LuAg2GaO4 (P-1), P-1-type ordering / DFT-PBE / calculated VBM–CBM gap: 1.15 eV
zinc-blende ZrC (F-43m) / GW (G0W0 from PBEsol) / calculated VBM–CBM gap: 0.51 eV
Co2Ni2GeSi3 (Pm) / DFT-PBE / calculated VBM–CBM gap: 0.00 eV
indium(III) sulfide (In2S3) (R-3m), constrained to the Sb2S3 lattice / r2SCAN+D3(BJ) / calculated VBM–CBM gap: 0.95 eV [experiment: unstrained In2S3 (I41/amd): band gap = 2.12 eV (powder, optical characterisation)]
Rb4PCl (P-6m2) / RPBE / calculated VBM–CBM gap: 0.35 eV
platinum diselenide (PtSe2), free-standing 2D crystal / revPBE / calculated VBM–CBM gap: 1.42 eV
In2TeSe (P-6m2), under biaxial strain of +3% in the (0001) plane / rev-vdW-DF2 / calculated VBM–CBM gap: 0.00 eV
HfSc3N4 (Pm-3m), +3% uniaxial strain along [001], other dimensions held / revPBE / calculated VBM–CBM gap: 0.00 eV